- monoclinic Al3InAsSb3 in Pm, Te-for-Sb substitution (TeSb) (next to 2 Al and 2 In), 1-in-12 replacement: hybrid DFT (HSE06) computed largest spacing between adjacent energy levels near the Fermi level 0.859 eV, computed energy of the lowest unoccupied state relative to the highest occupied state 0.000 eV
- stannite Cu2CdSnSe4 in I-42m, Fe substituting for Sn, 1 in 4: hybrid DFT (HSE06) computed largest spacing between adjacent energy levels near the Fermi level 0.615 eV, computed energy of the lowest unoccupied state relative to the highest occupied state 0.000 eV, M_tot per cell 4 μB, largest local spin magnetic moment μ_spin 3.770 μB; vs measured: undoped Cu2CdSnSe4 (tetragonal, I-42m): band gap 0.96 eV
- ceria (CeO2), neutral Ce monovacancy (VCe), 48-site supercell: hybrid DFT (HSE06) computed largest spacing between adjacent energy levels near the Fermi level 1.892 eV, computed energy of the lowest unoccupied state relative to the highest occupied state 0.403 eV, M_tot per cell 4 μB, largest local spin magnetic moment μ_spin 0.478 μB; vs measured: undoped CeO2 (cubic, Fm-3m): band gap 3.2 eV
- orthorhombic BaO8Cl2 in Fddd, F-for-O substitution (FO) (2-fold site), 1-in-32 replacement: DSH (remark: doubtful) computed largest spacing between adjacent energy levels near the Fermi level 5.726 eV
- rhombohedral IrLaH6 in R-3m: DSH computed largest spacing between adjacent energy levels near the Fermi level 3.637 eV, computed energy of the lowest unoccupied state relative to the highest occupied state 3.637 eV
- monoclinic MoW3S3Se5 in Pm: PBE0 computed largest spacing between adjacent energy levels near the Fermi level 1.922 eV, computed energy of the lowest unoccupied state relative to the highest occupied state 1.922 eV
- monoclinic Ag2BC11F10 in Cm, dopants close together: r²SCAN+D4 computed largest spacing between adjacent energy levels near the Fermi level 2.085 eV, computed energy of the lowest unoccupied state relative to the highest occupied state 1.212 eV
- monoclinic CuMg5O6 in C2/m, Fe-for-Cu substitution (FeCu), 1-in-4 replacement: HISS (remark: doubtful) computed largest spacing between adjacent energy levels near the Fermi level 2.276 eV
- Cd2Hg8S5Se5 in Cm: HISS computed largest spacing between adjacent energy levels near the Fermi level 0.761 eV, computed energy of the lowest unoccupied state relative to the highest occupied state 0.761 eV
- monoclinic PNO in Cc, As-for-N substitution (AsN), 25% As doping: r²SCAN+D3(BJ)-ATM computed largest spacing between adjacent energy levels near the Fermi level 3.280 eV, computed energy of the lowest unoccupied state relative to the highest occupied state 3.280 eV
- hexagonal Mo3Ni2O8 in P63mc: PBE0-1/3 computed largest spacing between adjacent energy levels near the Fermi level 4.218 eV, computed energy of the lowest unoccupied state relative to the highest occupied state 4.218 eV, largest local spin magnetic moment μ_spin 1.788 μB; vs measured: band gap 1.7 eV (polar hexagonal A2Mo3O8 (kamiokite type), single crystal, optical transmittance), ordered moment 1.47 μB (hexagonal, polar honeycomb M2Mo3O8 type, single crystal, for Ni, 2 K, single-crystal neutron diffraction)
- LiNbO3-type ZnTiO3 in R3c, Pb substituting for Zn, 1 in 8: hybrid DFT (HSE06) computed largest spacing between adjacent energy levels near the Fermi level 3.210 eV, computed energy of the lowest unoccupied state relative to the highest occupied state 3.210 eV; vs measured: undoped ZnTiO3 (R-3): band gap 3.1 eV
- MgCd6Se3Te4 in R3m, Bi substituting for Cd (site 5 of 6), 1 in 18: hybrid DFT (HSE06) computed largest spacing between adjacent energy levels near the Fermi level 0.494 eV, computed energy of the lowest unoccupied state relative to the highest occupied state 0.391 eV, M_tot per cell 1 μB, largest local spin magnetic moment μ_spin 0.392 μB
- tetragonal NbKRb2O4 in I-42m: sX-LDA computed largest spacing between adjacent energy levels near the Fermi level 4.268 eV, computed energy of the lowest unoccupied state relative to the highest occupied state 4.268 eV
- hexagonal PbMgSSe in P-6m2, neutral Se antisite on the Pb site (SePb), 32-site supercell: evGW0@r²SCAN computed largest spacing between adjacent energy levels near the Fermi level 1.321 eV, computed energy of the lowest unoccupied state relative to the highest occupied state 1.321 eV
- rhombohedral WMg3O6 in R-3, S-for-O substitution (SO) (site 1 of 2), 8.33% S doping: DD-RSH-CAM computed largest spacing between adjacent energy levels near the Fermi level 4.906 eV, computed energy of the lowest unoccupied state relative to the highest occupied state 4.906 eV
- orthorhombic Ga3BNP3 in Amm2, neutral N monovacancy (VN), 48-site supercell: hybrid DFT (HSE06) computed largest spacing between adjacent energy levels near the Fermi level 0.666 eV, computed energy of the lowest unoccupied state relative to the highest occupied state 0.000 eV
- chalcopyrite-type ZnGeP2, Rh-for-Zn substitution (RhZn), 10% Rh doping: hybrid DFT (HSE06) (remark: doubtful) computed largest spacing between adjacent energy levels near the Fermi level 0.655 eV; vs measured: undoped ZnGeP2 (chalcopyrite, I-42d): band gap 2.2 eV (0 K, direct)
- orthorhombic AgYBaTe3 in Cmcm, Cs-for-Ba substitution (CsBa), 1-in-6 replacement: hybrid DFT (HSE06) (remark: doubtful: a missing or small moment may come from starting with too little spin, or none) computed largest spacing between adjacent energy levels near the Fermi level 1.400 eV, computed energy of the lowest unoccupied state relative to the highest occupied state 0.000 eV
- Ga4Al2P3As3 in P-4m2: vdW-DF3-opt2 computed largest spacing between adjacent energy levels near the Fermi level 1.217 eV, computed energy of the lowest unoccupied state relative to the highest occupied state 1.217 eV
- rhombohedral ZrBi2CaO6 in R3, neutral Bi monovacancy (VBi) (site 1 of 2), 30-site supercell: DFT (PBEsol) (remark: doubtful) computed largest spacing between adjacent energy levels near the Fermi level 1.749 eV
- cubic Sn2La2O7 in Fd-3m: EV93 computed largest spacing between adjacent energy levels near the Fermi level 3.285 eV, computed energy of the lowest unoccupied state relative to the highest occupied state 3.285 eV; vs measured: optical gap 3.93 eV (cubic, hydrothermal powder, 13 nm crystallites, from absorption edge, UV-vis diffuse reflectance)
- monoclinic PdMnO4 in P21/c: DFT (r2SCAN) computed largest spacing between adjacent energy levels near the Fermi level 0.411 eV, computed energy of the lowest unoccupied state relative to the highest occupied state 0.411 eV
- trigonal Al5GaN6 in P3m1, C-for-N substitution (CN) (site 5 of 6), 16.7% C doping: DFT-LDA (remark: doubtful) computed largest spacing between adjacent energy levels near the Fermi level 2.145 eV
- trigonal ordered GaP0.625As0.375 in P3m1, Ge-for-Ga substitution (GeGa) (site 2 of 8), 1-in-24 replacement: HSE12 computed largest spacing between adjacent energy levels near the Fermi level 1.135 eV, computed energy of the lowest unoccupied state relative to the highest occupied state 0.000 eV
- trigonal Ga3InSc4N8 in P3m1: GW (G0W0 from r²SCAN) computed largest spacing between adjacent energy levels near the Fermi level 2.277 eV, computed energy of the lowest unoccupied state relative to the highest occupied state 2.277 eV
- rhombohedral Zn4Cd3S4Se3 in R3m, neutral Cd monovacancy (VCd) (site 3 of 3), 42-site supercell: hybrid DFT (HSE06) (remark: doubtful: the run may have ended in a false, metastable or unconverged electronic or spin state) computed largest spacing between adjacent energy levels near the Fermi level 1.853 eV, computed energy of the lowest unoccupied state relative to the highest occupied state 0.000 eV, M_tot per cell 0.000 μB, largest local spin magnetic moment μ_spin 0.097 μB
- monoclinic Pb2ZnCdCs4 in C2/m, Ag-for-Cd substitution (AgCd), 1-in-4 replacement: BEEF-vdW (remark: doubtful: the moment doesn't fit the electron count, so bands are partly filled on this k-mesh) computed largest spacing between adjacent energy levels near the Fermi level 0.285 eV, computed energy of the lowest unoccupied state relative to the highest occupied state 0.000 eV
- AlB4N5 in Imm2, P substituting for N (next to 3 B), 1 in 25: hybrid DFT (HSE06) computed largest spacing between adjacent energy levels near the Fermi level 4.112 eV, computed energy of the lowest unoccupied state relative to the highest occupied state 4.112 eV
- Ca6TiO8 in Fm-3m: B3LYP computed largest spacing between adjacent energy levels near the Fermi level 5.459 eV, computed energy of the lowest unoccupied state relative to the highest occupied state 5.459 eV
- Janus SnSSe in P3m1, neutral S vacancy, 27-atom cell: HSE06+D3(BJ) computed largest spacing between adjacent energy levels near the Fermi level 1.156 eV, computed energy of the lowest unoccupied state relative to the highest occupied state 1.156 eV; vs measured: SnSSe (alloy, P-3m1): band gap 1.59 eV (nanostructure, diffuse reflectance)
- monoclinic Al5Ga2InP8 in Pm: hybrid DFT (HSE06) computed largest spacing between adjacent energy levels near the Fermi level 2.267 eV, computed energy of the lowest unoccupied state relative to the highest occupied state 2.267 eV